Crystal  Symmetry  Theory  Formation energy per atom [eV per atom]  expt.
Sc8C3N12  P-31m  HSEsol  -1.5  -
NiMgO3  P-31c  r²SCAN+rVV10  -1.8  -
NdYZn2As2O2  R3m  r²SCAN  -2.0  -
PaAgKAsSe2  Cmcm  r²SCAN  -1.2  -
BaZrO3  I4/mcm  HSEsol  -3.5  BaZrO3 (cubic perovskite, Pm-3m): formation enthalpy -1780 kJ/mol (powder, 298.15 K, emf third-law analysis combined with binary oxide data)
Al2Zn2Se5  P2_1  r²SCAN  -0.9  -
MgPH  C2  HSE  -0.4  -
CoCaC2  Cmcm  r²SCAN  -0.1  -
Ti9Nb3Sn3C8As3  Pm  GGA-PBEsol  -0.8  -
WTi4C4N  P6_3/mmc  r²SCAN  -1.0  -
LiB6C  Immm  r²SCAN  -0.2  -
Na3Ti8B18  P-6m2  r²SCAN+rVV10  -0.9  -
Be2MnP2  P4_2/nmc  r²SCAN  -0.4  -
Os2Mg3O8  C2/m  r²SCAN  -2.0  -
Ti4C3N  C2/m  r²SCAN  -1.3  -
Al21NiLaNa2O35  P-1  r²SCAN  -3.2  -
Al2Te5  C2/c  r²SCAN+rVV10  -0.4  -
Mo3S7Br4  R-3m  r²SCAN+D4  -0.7  -
TiGe  Cmcm  r²SCAN  -0.6  -
Co17Hf2  R-3m  r²SCAN  -0.1  -
Zn2PbO4  Cmmm  r²SCAN  -1.3  -
VTi4Th2Ca2RbO16  P-1  r²SCAN  -3.4  -
UNi5  F-43m  r²SCAN  -0.2  formation enthalpy -237.2 kJ/mol (295 K, solution calorimetry in liquid aluminium)
La4N2S3  Pnnm  r²SCAN  -2.2  -
TaMnSr2O6  I4/m  r²SCAN  -3.0  -
TlHf4Te5  P-6m2  r²SCAN+rVV10  -0.8  -
Al5LiSb4Te2  Cm  r²SCAN+rVV10  -0.4  -
YHoLi2Te4  P2/m  r²SCAN+rVV10  -1.5  -
Hf2Sc4C4IBr  Pmma  r²SCAN  -1.1  -
In2GaN3  P61  r²SCAN  -0.3  -
Y3Ni8Ge8  I4/mmm  r²SCAN  -0.6  -
GaFeCo2  Fm-3m  r²SCAN  -0.3  formation enthalpy -103.2 kJ/mol, or -0.2674 eV/atom (powder, 298 K, high-temperature direct synthesis calorimetry)